BaMg2GaSi [I4mm] / r2SCAN / E_f: -0.40 eV atom⁻¹
In2SnSe [P-3m1, trigonal] / r2SCAN+rVV10 / calculated electronic band gap: 0.00 eV
Sr4Zr4O11 [Pm, monoclinic], Cl interstitial (Cl_{i}) / r2SCAN (remark: may include the filling of a band, for that concentration alone) / binding energy (BE) of one additional Cl atom: 2.46 eV
Zr4AlC2 [Cmcm, orthorhombic], single sulfur impurity atom / PBEsol / E_sol(S_C): -3.62 eV / ΔH_sol(S on C site) at saturation: 0.11 eV / volume change per S atom substituting for C: 9.2 Å³
Pt2CrTaO8 [Immm, orthorhombic] / r2SCAN+U / net magnetic moment μ: 0.00 μB/atom
In2Ga4O9 [P-3c1] / r2SCAN+rVV10 / volume per atom: 10.6 A^3/atom
brownmillerite Sr2In2O5 [Ima2] / r2SCAN / compression modulus: 111 GPa
PrAgZnAs2 [P3m1, trigonal] / HSE06 (remark: 4f levels left out) / calculated electronic band gap: 0.54 eV
LiGa [Fd-3m] / r2SCAN+rVV10 / calculated electronic band gap: 0.00 eV
Ta3Te2 [P-4m2, tetragonal], (001) facet / r2SCAN+D4 / WF: 4.68 eV
Zr2Ni7 [C2/m] / r2SCAN / net magnetic moment μ: 0.00 μB/atom
Hf3Al3C5 [P6_3/mmc, hexagonal] / r2SCAN / volumetric mass density: 8.60 g cm⁻³ / signed distance to the hull of all other phases (positive above): -4 meV/atom / cohesive energy per atom: 6.89 eV atom⁻¹ / total DOS at the Fermi energy: 0.07 per eV per atom
NdAlGe [I41md] / r2SCAN / shear elastic modulus: 57 GPa / Young's modulus E: 139 GPa
ScAl53N54 [R3, rhombohedral] / r2SCAN / volume per atom: 10.5 A^3/atom
Au8TaO4(AsO4)7 [C2, monoclinic] / r2SCAN / volume per atom: 15.7 A^3/atom
ZrTaSi [Pnma, orthorhombic] / PBEsol / net magnetic moment μ: 0.00 μB/atom
Mg2ZnO3 [Cmc2_1, orthorhombic], (110) facet / the study of adsorption in HSE06 (starting from r2SCAN's structures) (remark: at this coverage) / H adsorption energy (HSE06): 0.797 eV
Cu2MgIn2S5 [Cm] / r2SCAN / volume per atom: 21.5 A^3/atom
breyite (CaSiO3) [P-1] / HSE06 / volume per atom: 12.7 A^3/atom [experimental value: volume = 13.36 Å³/atom (diffraction)]
Li2CuZn2 [R-3m, rhombohedral], (01-12) facet / r2SCAN / surface energy γ: 0.93 J m-2
Ag8Cd3ZnSi4Te8Se8 [C2, monoclinic] / r2SCAN+rVV10 / shear elastic modulus: 14 GPa / Young's modulus E: 38 GPa
MgHg2Cd2Te5 [I-4m2] / the study of doping limits (r2SCAN+rVV10, against HSE06's band edges) / n-type doping limit below the CBM: -0.11 eV / p-type pinning level E_pin − E_VBM: -0.05 eV / max(n-type doping limit below CBM, p-type doping limit above VBM): -0.05 eV
Ca7Ni12MnO32 [Cm, monoclinic] / r2SCAN+U / volumetric mass density: 4.54 g cm⁻³ / signed distance to the hull of all other phases (positive above): 68 meV/atom
Hf2AgN [P63/mmc] / r2SCAN / volume per atom: 16.0 A^3/atom